[PET-OMAD-S (machine-learned potential)] Hf3TiRh4Si4 in P-1: E_f = -1.10 eV per atom
[PBEsol+D3(BJ)] Hg2ZnSeTe2 in P3m1: E_f = -0.16 eV per atom
[GGA-PBEsol] MgMo5Te8 in F-43m: E_f = 0.13 eV per atom
[GGA-PBEsol] zirconium(IV) oxide in Pbca: E_f = -3.48 eV per atom [measured: ZrO2 (phase not stated): formation enthalpy = -259 kcal/mol, or -3.74 eV/atom (298 K)]
[PET-MAD-S 1.6 (machine-learned potential)] Mg3Y3CuSi2 in P-62m: E_f = -0.57 eV per atom
[AM05] TaRu4Al3 in P4/mmm: E_f = -0.67 eV per atom
[r2SCAN meta-GGA] ScPd3B in Pm-3m: E_f = -0.55 eV per atom
[SevenNet-l3i5 (machine-learned potential)] MnFe6Ge6 in P6/mmm: E_f = -0.16 eV per atom
[r2SCAN meta-GGA] Hf2V6SiGe3 in C2 (remark: doubtful: it includes the strain energy of another functional's geometry): E_f = -0.32 eV per atom
[r2SCAN meta-GGA] MgPdBN in P4/nmm: E_f = -0.66 eV per atom
[PET-OMat-S (machine-learned potential)] Sc2RuNi in P4/mmm: E_f = -0.55 eV per atom
[DFT-LDA] 1T-TiS2 in P-3m1: E_f = -1.49 eV per atom [measured: formation enthalpy = -426.9 kJ/mol (powder, combustion calorimetry)]
[WC] Pb4Zn3Te7 in R3m (remark: doubtful: it includes the strain energy of another functional's geometry): E_f = -0.24 eV per atom
[GGA-PBEsol] Cr6SnP in Pm-3: E_f = -0.06 eV per atom
[r2SCAN meta-GGA] PdWS2Se2 in C2/m (remark: doubtful: it includes the strain energy of another functional's geometry): E_f = -0.33 eV per atom
[DFT-LDA] PdCuSn6 in R-3 (remark: doubtful: it includes the strain energy of another functional's geometry): E_f = -0.10 eV per atom
[PET-OMat-S+D3(BJ) (machine-learned potential)] Na2PdBr6 in R-3: E_f = -1.11 eV per atom
[r²SCAN+D3(BJ)] Zr3PtS8 in P-3m1: E_f = -1.52 eV per atom
[RPA@r²SCAN] TiZr3SiGe in P-6m2: E_f = -0.58 eV per atom
[PET-OMat-S (machine-learned potential)] SnZnSSe in Pmmn: E_f = -0.41 eV per atom
[PET-OMAD-S (machine-learned potential)] RbLiZnTe2 in I-4m2: E_f = -0.84 eV per atom
[r2SCAN meta-GGA] Ba2CdTe3 in Pnma: E_f = -1.59 eV per atom
[r²SCAN+rVV10] Pt10InPb in Pmmm: E_f = -0.16 eV per atom
[HSE06 hybrid DFT] Hg3Mg3SSe5 in P3m1: E_f = -0.84 eV per atom
[GGA-PBEsol] VMoPd8 in P4/m: E_f = -0.17 eV per atom
[MACE-MPA-0 (machine-learned potential)] Co4PdFe in Pmm2: E_f = 0.03 eV per atom
[BEEF-vdW] YNi2C2 in Fddd: E_f = 0.01 eV per atom
[r2SCAN meta-GGA] Pb2SeTe in P4/mmm: E_f = -0.56 eV per atom
[r2SCAN meta-GGA] Y6Rh2Al5InGe4 in Amm2: E_f = -0.95 eV per atom
[HSE06 hybrid DFT] ThCuPO in P4/nmm (remark: doubtful: it includes the strain energy of another functional's geometry): E_f = -2.15 eV per atom
[DFT-LDA] PbZn4Te5 in R-3m (remark: doubtful: it includes the strain energy of another functional's geometry): E_f = -0.13 eV per atom
[optB88-vdW] SiSb4S7 in P-3m1: E_f = -0.39 eV per atom